Simulation summary

When IrSr3LiO6 (R-3c) (+1% (0001) biaxial strain) is calculated with DFT-PBEsol, the a is 9.682 Å, the unit-cell parameter c is 11.02 Å, the volumetric mass density is 6.215 g/cm^3, the mean nearest-neighbor separation is 2.140 Å, the minimum first-shell coordination distance d_min of Li is 2.247 Å and the maximum distance from Li to its first-shell neighbors is 2.247 Å.
We ran DFT-PBEsol on Al4Cu3Ni (P4/mmm) (-1.5% (110) biaxial strain) and found that its a is 2.933 Å, its unit-cell parameter c is 11.49 Å, its volumetric mass density is 6.000 g/cm^3, its mean nearest-neighbor separation is 2.486 Å, its minimum first-shell coordination distance d_min of Al is 2.454 Å and its maximum distance from Al to its first-shell neighbors is 2.933 Å.
We ran DFT-PBEsol on ZrNi4As2 (P42/mnm) and found that its a is 6.992 Å, its unit-cell parameter c is 3.718 Å, its volumetric mass density is 8.694 g/cm^3, its mean nearest-neighbor separation is 2.396 Å, its minimum first-shell coordination distance d_min of Zr is 2.800 Å and its maximum distance from Zr to its first-shell neighbors is 3.111 Å.
When CuAl5Ir (P-6m2) (+1.5% (0001) biaxial strain) is calculated with DFT-PBE, the a is 2.921 Å, the unit-cell parameter c is 29.36 Å, the volumetric mass density is 5.983 g/cm^3, the mean nearest-neighbor separation is 2.640 Å, the minimum first-shell coordination distance d_min of Al is 2.584 Å and the maximum distance from Al to its first-shell neighbors is 2.921 Å.
When Cd2ZnS2Se (Imm2) is calculated with DFT-PBE, the a is 4.112 Å, the b-axis lattice constant is 4.146 Å, the unit-cell parameter c is 17.73 Å, the volumetric mass density is 4.762 g/cm^3, the mean nearest-neighbor separation is 2.498 Å and the minimum first-shell coordination distance d_min of Se is 2.490 Å.
When GaB2N3 (Imm2) (-1.6% (001) biaxial strain) is calculated with DFT-PBEsol, the a is 2.680 Å, the b-axis lattice constant is 8.100 Å, the unit-cell parameter c is 4.005 Å, the volumetric mass density is 5.094 g/cm^3, the mean nearest-neighbor separation is 1.610 Å and the minimum first-shell coordination distance d_min of N is 1.544 Å.
When InGaZnO4 (R-3m) is measured, the density is 6.1 g/cm³ (single crystal, epitaxial film, X-ray reflectivity). When InGaZnO4 (indium gallium zinc oxide) (R3m) (uniaxial strain ε = +2% along [11-20]) is calculated with DFT-PBEsol, the a is 3.314 Å, the unit-cell parameter c is 25.65 Å, the volumetric mass density is 6.324 g/cm^3, the mean nearest-neighbor separation is 1.983 Å, the minimum first-shell coordination distance d_min of Ga is 1.920 Å and the maximum distance from Ga to its first-shell neighbors is 1.969 Å.
We ran PBE+D3(BJ) on B6N5P (P-6m2) and found that its a is 2.653 Å, its unit-cell parameter c is 20.01 Å, its volumetric mass density is 2.259 g/cm^3 and its mean nearest-neighbor separation is 1.531 Å.
When Ge3SnS2Te2 (P4/mmm) (at 2 GPa) is calculated with DFT (r2SCAN), the a is 4.103 Å, the unit-cell parameter c is 11.48 Å, the volumetric mass density is 5.634 g/cm^3, the mean nearest-neighbor separation is 2.829 Å, the minimum first-shell coordination distance d_min of Te is 2.822 Å and the maximum distance from Te to its first-shell neighbors is 2.919 Å.
When HgSnPb2Te4 (P4/mmm) (+1.5% (110) biaxial strain) is calculated with DFT-PBEsol, the a is 4.464 Å, the unit-cell parameter c is 12.90 Å, the volumetric mass density is 8.039 g/cm^3, the mean nearest-neighbor separation is 3.128 Å, the minimum first-shell coordination distance d_min of Hg is 3.127 Å and the maximum distance from Hg to its first-shell neighbors is 3.285 Å.
Experimentally, unstrained Ge3N4 (P63/m) has a = 8.032 Å (powder diffraction). Experimentally, unstrained Ge3N4 (phase not stated) has a density of 5.25 g/cm³ (300 K). When beta-Ge3N4 (P63/m) (-1.5% biaxial strain in the (0001) plane) is calculated with DFT-PBEsol, the a is 7.936 Å, the unit-cell parameter c is 3.108 Å, the volumetric mass density is 5.367 g/cm^3, the mean nearest-neighbor separation is 1.824 Å, the minimum first-shell coordination distance d_min of N is 1.817 Å and the maximum distance from N to its first-shell neighbors is 1.834 Å.
When Ti2LaCsS6 (P-6m2) (at 1.5 GPa) is calculated with DFT-PBEsol, the a is 6.507 Å, the unit-cell parameter c is 5.620 Å, the volumetric mass density is 4.513 g/cm^3, the mean nearest-neighbor separation is 2.566 Å, the minimum first-shell coordination distance d_min of S is 2.385 Å and the maximum distance from S to its first-shell neighbors is 2.408 Å.
When Ti3WO8 (C2/m) (-1% (001) biaxial strain) is calculated with DFT (r2SCAN), the a is 9.226 Å, the b-axis lattice constant is 5.888 Å, the unit-cell parameter c is 4.717 Å, the volumetric mass density is 5.904 g/cm^3, the mean nearest-neighbor separation is 1.964 Å and the minimum first-shell coordination distance d_min of W is 1.963 Å.
We ran DFT (r2SCAN) on Pt2Ge3 (Pnma) and found that its a is 16.37 Å, its b-axis lattice constant is 3.468 Å, its unit-cell parameter c is 6.205 Å, its volumetric mass density is 11.46 g/cm^3, its mean nearest-neighbor separation is 2.502 Å and its minimum first-shell coordination distance d_min of Ge is 2.494 Å.
When CdSnO2 (P4mm) (at 2 GPa) is calculated with r2SCAN+D3(BJ), the a is 3.861 Å, the unit-cell parameter c is 4.259 Å, the volumetric mass density is 6.883 g/cm^3, the mean nearest-neighbor separation is 2.175 Å, the minimum first-shell coordination distance d_min of Sn is 2.155 Å and the maximum distance from Sn to its first-shell neighbors is 2.155 Å.
When ordered Hf0.5Ti0.5Mo (P2/m) (at 1.5 GPa) is calculated with DFT-PBEsol, the a is 2.867 Å, the b-axis lattice constant is 4.333 Å, the unit-cell parameter c is 5.350 Å, the volumetric mass density is 10.56 g/cm^3, the mean nearest-neighbor separation is 2.683 Å and the minimum first-shell coordination distance d_min of Hf is 2.723 Å.